Calculated properties

r²SCAN predicts that orthorhombic Zn₂Au₃La [Cmcm, No. 63] has a modulus of rigidity (G) of 15.4 GPa, an elastic modulus of 43.5 GPa, a Poisson's coefficient ν of 0.41, a density of 11.8 g/cm³, a bulk modulus of elasticity of 83.2 GPa and a universal elastic anisotropy (AU) of 2.3.
r²SCAN gives orthorhombic Ir₂TiZr₂ [Immm, No. 71] a N(EF) of 0.92 per eV per atom.
r²SCAN predicts that TaV2W2 [R-3m] has a Ta 5d PDOS per atom integrated over occupied states of 4.1, an occupied Ta 5d band center relative to the Fermi level of -2.23 eV, a V 3d PDOS per atom integrated over occupied states of 3.9, an occupied V 3d band center relative to the Fermi level of -1.42 eV, a W 5d PDOS per atom integrated over occupied states of 5.1 and an occupied W 5d band center relative to the Fermi level of -2.17 eV.
r²SCAN predicts that orthorhombic GaPt₅Ni₆ [Immm, No. 71] has a Ni 3d PDOS per atom integrated over occupied states of 8.8, an occupied Ni 3d band center relative to the Fermi level of -2.00 eV, a Pt 5d PDOS per atom integrated over occupied states of 9.0, an occupied Pt 5d band center relative to the Fermi level of -3.79 eV, a Ga 4s PDOS per atom integrated over occupied states of 1.2 and an occupied Ga 4s band center relative to the Fermi level of -7.81 eV.
r²SCAN gives monoclinic ZrCuNaTe₂S [C2/m, No. 12] an avg. Bader vol. (Na) of 10.2 Å3, an avg. Bader vol. (Cu) of 14.6 Å3, an avg. Bader vol. (Zr) of 14.3 Å3, an avg. Bader vol. (Te) of 38.6 Å3 and an avg. Bader vol. (S) of 30.6 Å3.
r²SCAN gives monoclinic GaZnZr₂ [P2₁/m, No. 11] a N(EF) of 0.79 per eV per atom.
r²SCAN predicts that orthorhombic Ga₂RuMg₃ [Immm, No. 71] has a modulus of rigidity (G) of 39.7 GPa, an elastic modulus of 102 GPa, a Poisson's coefficient ν of 0.28, a density of 4.90 g/cm³, a bulk modulus of elasticity of 76.9 GPa and a universal elastic anisotropy (AU) of 1.5.
r²SCAN predicts that rhombohedral Zn₁₇Tm₂ [R3̄m, No. 166] has an atomic volume of 15.2 Å³ per atom. Experimentally, it has a volume of 15.91 Å³/atom (diffraction).